wurtzite GaP (P63mc), +0.8% uniaxial strain along [11-20]
functional: GW (G0W0@LDA)
calculated band gap Eg: 2.01 eV
observed: GaP (P63mc): band gap 2.19 eV (nanostructure, film, 10 K, photoluminescence excitation)